Simulation summary

Experiment gives YInO3 (P63cm) a band gap of 3.8 eV (powder, diffuse reflectance edge). Within r²SCAN, orthorhombic perovskite yttrium indium oxide is found to have a computed VBM–CBM gap of 3.4 eV.

Within B3PW91, tetragonal MgAg2SiS4 (I-42m) (with the lattice vectors of MgAg2GeS4) is found to have a computed VBM–CBM gap of 2.9 eV.

Within PBEsol+DMFT, hexagonal Nb2P3 (P-6m2) is found to have a computed VBM–CBM gap of 0.0 eV.

Within WC, tetragonal CaCd2Ag2 (I4/mmm) is found to have a computed VBM–CBM gap of 0.0 eV.

Within PBE0, trigonal B3P2Sb (P3m1) (+1% (0001) biaxial strain) is found to have a computed VBM–CBM gap of 1.7 eV.

In the lab, RbAgZnS2 (alloy, I4/mmm) shows a band gap of 2.05 eV (UV-vis diffuse reflectance). monoclinic RbAgZnS2 (C2/c) was studied in DD-RSH-CAM, where its computed VBM–CBM gap equals 2.8 eV.

Within r²SCAN, tetragonal TaV7W2Cr2 (I4mm) is found to have a computed VBM–CBM gap of 0.0 eV.

As measured, unstrained InSb (F-43m) has a band gap of 0.16 eV. InSb (indium antimonide) (+3% (001) biaxial strain) was studied in HSE, where its computed VBM–CBM gap equals 0.0 eV.

Within DD-PBE0, monoclinic Fr2Na3I2Br3 (C2/m) is found to have a computed VBM–CBM gap of 6.0 eV.

Within HSE12, trigonal HfZr3Ti2N6 (P-3m1) is found to have a computed VBM–CBM gap of 0.0 eV.

rhombohedral CdAlSbTe (R3m) was studied in HSE, where its computed VBM–CBM gap equals 1.7 eV.

In3AlAs4 (P3m1) (-0.75% biaxial strain in the (0001) plane) was studied in DD-RSH-CAM, where its computed VBM–CBM gap equals 0.9 eV.

cubic Li2PtSb (F-43m) was studied in LDA (VWN), where its computed VBM–CBM gap equals 0.0 eV.

tetragonal SrHgIn2Ge (I4mm) (-1.6% (110) biaxial strain) was studied in HSE, where its computed VBM–CBM gap equals 0.0 eV.

hexagonal Rb2CdZnAs2 (P-6m2) was studied in HSE, where its computed VBM–CBM gap equals 0.3 eV.

tetragonal K3H2F (I4/mmm) was studied in DD-r2SCANH, where its computed VBM–CBM gap equals 7.2 eV.

rhombohedral Al2PSb (R3m) (at p = 1 GPa) was studied in HSE, where its computed VBM–CBM gap equals 1.0 eV.

Within GGA-PBEsol, monoclinic CaTiF5 (C2/c) is found to have a computed VBM–CBM gap of 0.2 eV.

Within GGA-PBEsol, orthorhombic BaCu2Si (Pmmn) is found to have a computed VBM–CBM gap of 0.0 eV.

Measurements on unstrained GaAs (zincblende, F-43m) find a band gap of 1.42 eV (300 K, spectroscopic ellipsometry). Within WC, GaAs (gallium arsenide) (+0.75% shear deformation between [110] and [001]) is found to have a computed VBM–CBM gap of 0.4 eV.

As measured, unstrained MgTe (β, wurtzite, P63mc) has a band gap of 3.49 eV (direct). Within PBEsol+D3(BJ), wurtzite magnesium telluride (+1.5% (0001) biaxial strain) is found to have a computed VBM–CBM gap of 2.4 eV.

When unstrained ZrS3 (ZrSe3 type, P21/m) is measured, the optical gap is 2.2 eV (optical absorption). Within HSE06+D3(BJ), monoclinic ZrS3 (zirconium trisulfide) (P21/m) (-2.4% (001) biaxial strain) is found to have a computed VBM–CBM gap of 1.6 eV.

Within r2SCAN0, trigonal BaCo2F6 (P-31m) (ε = +2.4% along [11-20], all other strain components zero) is found to have a computed VBM–CBM gap of 6.4 eV.

tetragonal MgCd4S5 (I-4) was studied in DD-r2SCANH, where its computed VBM–CBM gap equals 3.2 eV.

Na2GeMoN4 (I-4) was studied in M06, where its computed VBM–CBM gap equals 3.7 eV.

tetragonal BeInAlS4 (I-4) was studied in HSE, where its computed VBM–CBM gap equals 3.5 eV.

As measured, unstrained Mo2GaC (MAX phase, P63/mmc) has a band gap of 0 eV (a metal, no gap). Mo2GaC MAX phase (+2% (0001) biaxial strain) was studied in r2SCAN+rVV10, where its computed VBM–CBM gap equals 0.0 eV.

Within r2SCAN+D4, rhombohedral Rb4KH5 (R-3m) is found to have a computed VBM–CBM gap of 3.4 eV.

Within evGW@r2SCAN, BaBi2S6 (P-31m) is found to have a computed VBM–CBM gap of 1.3 eV.

Within PBEsol+DMFT, orthorhombic NbRh2Zn (Fmmm) is found to have a computed VBM–CBM gap of 0.0 eV.

Within HSE, scheelite-type hafnium germanate is found to have a computed VBM–CBM gap of 6.2 eV.

In the lab, VSi2 (P6422) shows a band gap of 0 eV (a metal, no gap). C40 VSi2 (P6422) was studied in SCAN, where its computed VBM–CBM gap equals 0.0 eV.